Computed values

We ran DFT (r2SCAN) on Hg3Zn5S6Se2 (space group P3m1) (+0.8% biaxial strain in the (0001) plane) and found that its theoretical band gap is 0.26 eV.

When NbW3S7Se (space group P3m1) is calculated with optB88-vdW, the density of states within about 0.4 eV of the Fermi level is 0.216 states/eV per atom.

When ZnGaSnSb3 (space group Imm2) is calculated with DFT (r2SCAN), the volume is 30.7 Å³/atom.

When HoPo (holmium polonide) (space group I4/mmm, no. 139) (+3% biaxial strain parallel to (001)) is calculated with PBEsol+SOC, the magnetic moment is 0.00 μB/atom.

We ran PET-OMat-S+D3(BJ) (machine-learned potential) on PtS2Cl6 (space group P-1, no. 2) and found that its volume is 25.2 Å³/atom.

We ran MN12-SX on Ca2Al2Se5 (space group P-3m1, no. 164) and found that its theoretical smallest direct gap is 2.072 eV and its hole mass (harmonic mean over directions) is 0.664 m_e.

When Hf4CrAlN2 (space group P-6m2, no. 187) is calculated with AM05 (remark: doubtful), the density of states within about 0.2 eV of the Fermi level is 1.031 states/eV per atom.

When NbVS2Se2 (space group P-3m1, no. 164) is calculated with DFT (LDA), the magnetic moment is 0.03 μB/atom.

We ran optPBE-vdW on Cd4SeSTe2 (space group Aem2, no. 39) and found that its bulk modulus is 41 GPa.

We ran DFT-PBEsol on Cu2In3Si2 (space group C2/m, no. 12) and found that its formation energy is 0.19 eV/atom.

We ran r²SCAN+D3(BJ)+SOC on Ba2Nb5O9 (space group P4/mmm, no. 123) (under biaxial strain of +2.25% in the (100) plane, other dimensions fixed) and found that its density of states within about 0.4 eV of the Fermi level is 0.181 states/eV per atom, its energy relative to the unstrained cell is 18.56 meV/atom and its mean in-plane stress, positive in tension is 9.345 GPa.

We ran PET-OMAD-S (machine-learned potential) on Y6WO12 (space group R-3, no. 148) (external pressure of 4 GPa) and found that its volume is 12.9 Å³/atom. In experiments on Y6WO12 (R-3) at ambient pressure, the volume is 13.45 Å³/atom (diffraction).